Au2PbS3 (space group Cc), +1% uniaxial strain along [010]
functional: GGA-PBE
calculated band gap: 0.31 eV

Y$_{3}$Sc$_{2}$InSb$_{6}$ (space group #156)
functional: r²SCAN
density of states within about 0.4 eV of the Fermi level: 0.279 states/eV per atom
shear modulus (Hill average): 30.68 GPa
Young's modulus (Hill average): 79.22 GPa
elastic constant C11: 106.2 GPa
elastic constant C12: 36.49 GPa
elastic constant C13: 46.37 GPa

Ruddlesden-Popper Sr$_{2}$HfO$_{4}$ (space group #139), ε$_{biax}$ = -1.6% in the (100) plane
functional: MACE-MPA-0 (machine-learned potential)
volume: 15.2 Å³ per atom

SbPbPO6 (space group P312), on the lattice of SbPbAsO6
functional: mBJ
calculated smallest direct gap: 3.534 eV

La$_{2}$Cl$_{3}$Br$_{3}$ (space group #6), [010], [001] shear strain component = +1.8%
functional: GGA-PBEsol
calculated smallest direct gap: 3.450 eV

Ti4CN3 (space group Pmmm), -1% biaxial strain in the (010) plane
functional: LDA
lattice constant a: 2.942 Å
lattice constant b: 4.207 Å
lattice constant c: 5.888 Å
density: 5.594 g/cm³
mean distance to the nearest neighbour: 2.077 Å
shortest distance from C to its first shell of neighbours: 2.075 Å

hexagonal iron telluride (space group #194), +1% [0001] uniaxial strain
functional: LDA
net moment: 0.99 μB per atom

KAs4O6I (space group P6/mmm)
functional: GGA-PBE
volume: 19.9 Å³ per atom
observed: volume = 18.35 Å³/atom (diffraction)

Rb2NiTe2 (space group Immm), +1.5% shear strain between [100] and [010]
functional: HSEsol
calculated smallest direct gap: 2.130 eV

SnSi$_{6}$C$_{7}$ (space group #160), at 8 GPa
functional: GFN1-xTB (tight binding)
volume: 11.1 Å³ per atom

TiPdSi$_{2}$ (space group #26), ε$_{biax}$ = +2% in the (010) plane
functional: PET-MAD-S 1.6 (machine-learned potential)
energy relative to the unstrained cell: 4.909 meV/atom
mean in-plane stress, positive in tension: 2.749 GPa

β-silicon nitride (space group #176), [0001] axis strained by +3%, remaining dimensions unchanged
functional: PET-OMat-S (machine-learned potential)
energy relative to the unstrained cell: 14.32 meV/atom
uniaxial stress, positive in tension: 13.99 GPa

Al$_{2}$PAs (space group #160)
functional: PBE0@PBE
calculated band gap: 2.69 eV

PbBiInTe$_{4}$ (space group #119)
functional: GGA-PBEsol
volume: 34.0 Å³ per atom

HfSi3C4 (space group P3m1)
functional: GFN1-xTB (tight binding)
remark: without LO-TO splitting
top optical phonon: 846 cm⁻¹

Ga$_{3}$AlN$_{4}$ (space group #8)
functional: GGA-PBE
static permittivity: 10.3

CaAgAs (space group #194), at the lattice parameters of SrAgAs
functional: GGA-PBEsol
density of states within about 0.2 eV of the Fermi level: 0.027 states/eV per atom

Sc2TaNbO8 (space group P2), +2.4% uniaxial strain along [100], other dimensions held
functional: HSE06
calculated band gap: 5.13 eV

Co$_{3}$Ir (space group #25), ε$_{biax}$ = +3% in the (001) plane
functional: GGA-PBE
remark: doubtful
energy relative to the unstrained cell: 25.07 meV/atom

CoPd (space group R-3m), at 6 GPa
functional: LDA
density of states within about 0.2 eV of the Fermi level: 1.056 states/eV per atom
mean Fermi velocity: 3.668 10⁵ m/s
spin polarisation near the Fermi level: -72.74 %
largest spin moment on one atom: 1.897 μB
observed: CoPd (phase not stated) at ambient pressure: ordered moment = 2 μB (for Co, neutron diffraction)

zinc silicon nitride (space group #156)
functional: PET-MAD-S 1.6 (machine-learned potential)
remark: without LO-TO splitting
top optical phonon: 1020 cm⁻¹

HfAu$_{2}$ (space group #139), at 8 GPa
functional: GGA-PBE
density of states within about 0.2 eV of the Fermi level: 0.452 states/eV per atom
mean Fermi velocity: 3.008 10⁵ m/s

cubic spinel In$_{2}$ZnO$_{4}$
functional: MACE-MPA-0 (machine-learned potential)
volume: 13.2 Å³ per atom

TiSn$_{2}$S$_{6}$ (space group #164), ε$_{biax}$ = -1.6% in the (0001) plane
functional: PBE+D3(BJ)
hole mass (harmonic mean over directions): 0.240 m_e
energy relative to the unstrained cell: 5.814 meV/atom
mean in-plane stress, positive in tension: -2.712 GPa

α-germanium nitride, ε$_{biax}$ = -0.5% in the (0001) plane
functional: LDA
lowest optical phonon at the zone centre (negative if imaginary): 112.7 cm⁻¹
mean electronic relative permittivity: 5.026

MgZn4O5 (space group R3m), -1.5% biaxial strain in the (0001) plane
functional: GGA-PBE
energy relative to the unstrained cell: 4.828 meV/atom
mean in-plane stress, positive in tension: -3.621 GPa

tantalum nickel sulfide (space group #63), ε$_{biax}$ = +1% in the (010) plane
functional: PBE+D3(BJ)
lattice constant a: 3.398 Å
lattice constant b: 11.91 Å
lattice constant c: 15.16 Å
density: 6.287 g/cm³
mean distance to the nearest neighbour: 2.342 Å
shortest distance from S to its first shell of neighbours: 2.213 Å
observed: Ta2NiS5 (orthorhombic, Cmcm): a = 3.415, b = 12.146, c = 15.097 Å (earlier experimental structure determination, on the paper's own axes)

tetragonal lead titanate, ε$_{biax}$ = -0.5% in the (001) plane
functional: SCAN
volume: 13.1 Å³ per atom
observed: unstrained PbTiO3 (P4mm): volume = 12.66 Å³/atom (90 K, diffraction)

Sb$_{2}$SeTe$_{2}$ (space group #160)
functional: vdW-DF-cx
calculated smallest direct gap: 0.198 eV
observed: Sb2SeTe2 (alloy, R-3m): band gap = 0.24 eV (300 K, infrared transmission)

Ca$_{6}$SiGeO$_{2}$ (space group #44), +0.8% [100] uniaxial strain
functional: GGA-PBE
longest distance from Ge to its first shell of neighbours: 3.634 Å
mean transverse strain: -0.136 %

Ti$_{2}$PdZn (space group #123), ε$_{biax}$ = -1% in the (001) plane
functional: GGA-PBEsol
density of states within about 0.2 eV of the Fermi level: 1.036 states/eV per atom
mean Fermi velocity: 2.624 10⁵ m/s
energy relative to the unstrained cell: 0.929 meV/atom
mean in-plane stress, positive in tension: -1.044 GPa

CdCaO$_{2}$ (space group #115)
functional: GGA-PBEsol
elastic constant C33: 73.69 GPa
elastic constant C44: 30.58 GPa
Poisson's ratio (Hill average): 0.408
longitudinal speed of sound in a polycrystal: 4.591 km/s
transverse speed of sound in a polycrystal: 1.806 km/s
elastic Debye temperature: 238.6 K